Computed values

[HSE06] Al4SnSiTe2 [I-4, tetragonal]: theoretical minimum vertical band gap = 1.535 eV
[rVV10] ZnGa2SiO6 [P-3m1, trigonal] (remark: doubtful: two programs disagree under rVV10): theoretical energy band gap = 0.31 eV
[PBEsol] Ge3Se4O2 [P1], +2.4% biaxial strain in the (010) plane, other dimensions held: theoretical minimum vertical band gap = 1.381 eV
[rVV10] InSe [F-43m]: formation energy per atom = -0.27 eV/atom [experimental value: InSe (phase not stated): formation enthalpy -28 kcal/mol (298 K)]
[MS-PBEl] MoWGe2Si2 [Cmmm, orthorhombic]: average volume per atom = 14.2 Å3/atom
[LAK] platinum silicide (PtSi) [Pm-3m, cubic]: average volume per atom = 14.6 Å3/atom [experimental value: PtSi (Pnma): volume 14.95 Å³/atom (diffraction)]
[MACE-MPA-0 (machine-learned potential)] lutetium zirconium indium oxide (Lu2ZrInO) [P4/mmm, tetragonal]: lowest optical phonon frequency at Γ (imaginary shown as negative) = 69.69 cm-1
[PBEsol] yttrium zirconium telluride (YZrTe) [P4/nmm, tetragonal]: electronic DOS in a window of about ±0.2 eV centered on the Fermi energy = 0.538 states/eV per atom, direction-averaged Drude plasma frequency = 3.504 eV, in-plane Drude plasma frequency = 3.995 eV, Drude plasma energy ħω_p along the c axis = 2.216 eV, orientationally averaged ρλ figure of merit = 20.45 10⁻¹⁶ Ω m², product of resistivity and electron mean free path in the ab plane = 16.64 10⁻¹⁶ Ω m²
[SCAN] Ru2PtIn intermetallic [I4/mmm, tetragonal]: electronic DOS in a window of about ±0.2 eV centered on the Fermi energy = 0.927 states/eV per atom, Fermi-surface average of vF = 3.150 10⁵ m/s
[HSE12s] SbInSe3 [R3c]: average volume per atom = 28.8 Å3/atom
[SCAN] Cd4SSe3 [R3m, rhombohedral] (remark: doubtful: it includes the strain energy of another functional's geometry): formation energy per atom = -0.71 eV/atom
[HSE06] beryllium silver tin telluride (BeAg2SnTe4) [I-4, tetragonal]: formation energy per atom = -0.30 eV/atom
[TPSS] V3Mo2Ru intermetallic [P4/mmm, tetragonal]: electronic DOS in a window of about ±0.2 eV centered on the Fermi energy = 0.701 states/eV per atom
[HISS] Hg2Cd3S4Se [R3m, rhombohedral]: theoretical energy band gap = 1.14 eV
[r²SCAN] La6AsP3Se2 [C2, monoclinic]: ρ = 5.654 g/cc, nearest-neighbor distance averaged over all atoms = 3.005 Å, cell length a = 7.465 Å, lattice parameter b = 12.97 Å, length of lattice vector c = 7.461 Å, angle β between the conventional lattice vectors a and c = 109.5 degrees
[GW (G0W0 from PBEsol)] FeIn intermetallic [Pm-3m, cubic]: theoretical energy band gap = 0.00 eV
[r²SCAN] ZnSiAs2 [R3m, rhombohedral], under an applied pressure of 4.5 GPa: cell length a = 3.884 Å, length of lattice vector c = 18.91 Å, ρ = 4.907 g/cc, nearest-neighbor distance averaged over all atoms = 2.319 Å, shortest center-to-vertex distance in the Zn coordination polyhedron = 2.328 Å, longest Zn–neighbour distance in the first coordination sphere = 2.460 Å [experimental value: ZnSiAs2 (chalcopyrite, I-42d) at ambient pressure: density 4.7 g/cm³]
[PET-OMAD-S (machine-learned potential)] Heusler ScPd2In [Fm-3m, cubic], using the TiPd2In cell parameters: lowest optical phonon frequency at Γ (imaginary shown as negative) = 115.1 cm-1
[TM] RuPtGa2 [Fm-3m]: theoretical energy band gap = 0.00 eV
[LDA] ZrTa3Nb4 intermetallic [P4/mmm, tetragonal] (remark: doubtful: it includes the strain energy of another functional's geometry): formation energy per atom = 0.04 eV/atom
[r²SCAN] w-AlN, uniaxially strained by +2% along [0001]: theoretical minimum vertical band gap = 4.927 eV [experimental value: unstrained AlN (hexagonal, P63mc): band gap 5.9 eV (293 K)]
[WC] strontium magnesium platinum germanide (SrMgPtGe2) [I-4m2, tetragonal], (001) plane strained biaxially by +0.75%: electronic DOS in a window of about ±0.2 eV centered on the Fermi energy = 0.356 states/eV per atom
[r²SCAN] Y2NS [P63/mmc], on the lattice of Sc2NS: bulk resistivity at room temperature = 16.9 micro-ohm cm
[PBEsol] yttrium aluminum indium fluoride (YAlIn2F8) [P-1, triclinic]: bulk modulus B = 24 GPa